compound & space group & system & theory & remark & result & observed \\
\hline
tetragonal TiCu$_{2}$Al & P4/mmm, tetragonal & - & HISS & - & density of states within about 0.2 eV of the Fermi energy 0.361 states/eV per atom; DOS spin polarization near E$_{F}$ 3.57 %; maximum local spin moment 0.895 μ_B & - \\
tetragonal UCo$_{5}$Si$_{3}$ & P4/mmm, tetragonal & +2.25% biaxial strain parallel to (001) & PBEsol+SOC & - & total magnetic moment per atom 0.58 μB/atom & - \\
CuAu-type NbIr & - & uniaxial strain ∥ [001]: +2% & DFT (r2SCAN) & - & a-axis lattice constant 2.842 Å; unit cell dimension c 3.953 Å; mass density 14.83 g/cc; mean nearest-neighbour distance 2.819 Å; shortest Nb–X distance (X in the first shell) 2.819 Å; distance from Nb to its farthest first-shell neighbor 2.842 Å & unstrained NbIr (L1_0, P4/mmm): density = 15.2 g/cm³; unstrained NbIr (P4/mmm): a = 2.85, c = 3.861 Å (diffraction) \\
rhombohedral Cu$_{5}$Ge & R32, rhombohedral & - & DFT (r2SCAN) & - & a-axis lattice constant 4.455 Å; unit cell dimension c 12.57 Å; mass density 8.998 g/cc; mean nearest-neighbour distance 2.565 Å; shortest Cu–X distance (X in the first shell) 2.563 Å; distance from Cu to its farthest first-shell neighbor 2.577 Å & - \\
orthorhombic LaPtGa$_{2}$ & Cmcm, orthorhombic & - & vdW-DF-C09 & - & density of states within about 0.2 eV of the Fermi energy 0.652 states/eV per atom & - \\
hexagonal MgLa$_{2}$N & P6$_{3}$/mmc, hexagonal & - & DFT (r2SCAN) & - & E$_{form}$ -0.75 eV/atom & - \\
monoclinic KrF$_{3}$ & P2$_{1}$/c, monoclinic & external pressure of 1.5 GPa & HSE06+D3(BJ) & - & cell volume per atom 15.7 Å³/atom & - \\
tetragonal CdZrN$_{2}$ & I4$_{1}$/amd, tetragonal & uniaxial strain ∥ [001]: +1% & DFT-PBEsol & - & energy relative to the unstrained structure 0.323 meV per atom; uniaxial normal stress (compression negative) 1.088 GPa & - \\
TaTiNb4Ge4 & P4/m & +1.5% biaxial strain in the (110) plane & PET-MAD-S 1.6 (machine-learned potential) & - & energy relative to the unstrained structure 6.641 meV per atom; mean in-plane stress (negative in compression) 4.205 GPa & - \\
monoclinic LuSc$_{3}$C$_{3}$ & Cc, monoclinic & - & hybrid DFT (HSE06) & doubtful: it includes the strain energy of another functional's geometry & E$_{form}$ -0.58 eV/atom & - \\
orthorhombic CuAuSn$_{8}$ & C222, orthorhombic & -0.8% biaxial strain parallel to (010) & DFT-PBEsol & - & computed E$_{g}$ 0.00 eV & - \\
rhombohedral MgHg$_{6}$Te$_{7}$ & R3m, rhombohedral & - & SOGGA11-X & - & computed E$_{g}$ 1.49 eV & - \\